Calculated properties

RbBi2F7 (#2); PBE; cell volume per atom: 19.6 A^3/atom
Dy4Rh7Sn6 (Im-3m); r²SCAN; cell volume per atom: 19.5 A^3/atom
ThRu2 (#227); r²SCAN; cell volume per atom: 18.6 A^3/atom; vs experimental value: volume = 18.67 Å³/atom (diffraction)
Pb2NiWO6 (#146); r2SCAN+U; cell volume per atom: 12.6 A^3/atom
YMg2Rh5Bi2 (#166); r²SCAN; cell volume per atom: 17.6 A^3/atom
AlSeBr (#62); HSE06+D3; cell volume per atom: 26.8 A^3/atom
Al2TeSe4 (#87); r2SCAN+rVV10; cell volume per atom: 25.9 A^3/atom
TiPtSi (#62); r²SCAN; cell volume per atom: 14.8 A^3/atom
Eu2BrClF2 (#129); r²SCAN; cell volume per atom: 20.5 A^3/atom
CsCuF3 (#140); r²SCAN; cell volume per atom: 16.3 A^3/atom
LiAlSiO4 (P6222); r²SCAN; cell volume per atom: 12.8 A^3/atom; vs experimental value: LiAlSiO4 (Pna21): volume = 11.54 Å³/atom (diffraction)
HgCl (I4/mmm); r2SCAN+D4; cell volume per atom: 27.5 A^3/atom; vs experimental value: volume = 27.35 Å³/atom (diffraction)
Cs2Re2Se5 (#167); r2SCAN+rVV10; cell volume per atom: 32.3 A^3/atom
Zr3NiSi3 (C2/m); r²SCAN; cell volume per atom: 16.5 A^3/atom
Mn3Ni4Al (#123); r²SCAN; cell volume per atom: 12.2 A^3/atom
ordered Mg0.25Zn0.75S (#121); r2SCANh; cell volume per atom: 20.3 A^3/atom
CsSrVO4 (P21/m); PBE; cell volume per atom: 21.7 A^3/atom
KTl2NbTe4 (#121); r2SCAN+rVV10; cell volume per atom: 36.0 A^3/atom
PbB2S4 (#9); PBE; cell volume per atom: 21.3 A^3/atom
Fe4B (#14); r²SCAN; cell volume per atom: 10.4 A^3/atom
Tl2PtI6 (#14); r2SCAN+rVV10; cell volume per atom: 36.0 A^3/atom
Ba3SbI3 (#221); r2SCAN+rVV10; cell volume per atom: 48.5 A^3/atom
AgAlS2 (Cmmm); HSE06; cell volume per atom: 22.9 A^3/atom; vs experimental value: AgAlS2 (P3m1): volume = 18.14 Å³/atom (diffraction)
In4SnTeBr4 (#44); HSEsol; cell volume per atom: 31.1 A^3/atom
Rb2Ag3Au2 (R-3m); r²SCAN; cell volume per atom: 28.7 A^3/atom
orthorhombic perovskite CaCrO3; HSE06; cell volume per atom: 10.4 A^3/atom
GeAsTe (R-3m); r2SCAN+rVV10; cell volume per atom: 25.7 A^3/atom
hcp Ru (#194); r²SCAN; cell volume per atom: 13.5 A^3/atom; vs experimental value: volume = 13.55 Å³/atom (diffraction)
ErZnAsO (#129); r²SCAN; cell volume per atom: 16.8 A^3/atom
ordered Zr2.25Ti0.75Al (#187); r²SCAN; cell volume per atom: 19.9 A^3/atom
Fe3O3(OH)2 (#11); r2SCAN+U; cell volume per atom: 9.6 A^3/atom
BaHgCrF4 (P4/nmm); r2SCAN+U; cell volume per atom: 23.6 A^3/atom